First-principles data

When Pt2Ge3SeTe4 (Imm2) is calculated with DFT (PBEsol), the volume is 22.3 Å³ per atom.
We ran HSEsol on LaAgMg3In2 (P-4m2) and found that its volume is 24.5 Å³ per atom.
We ran rVV10 on CuBO2 (C2/c) and found that its volume is 11.1 Å³ per atom.
When LiH (R3m) (under biaxial strain of -4.5% in the (0001) plane) is calculated with r²SCAN+D4, the volume is 7.3 Å³ per atom. Experimentally, unstrained LiH (Fm-3m) has a volume of 8.16 Å³/atom (diffraction).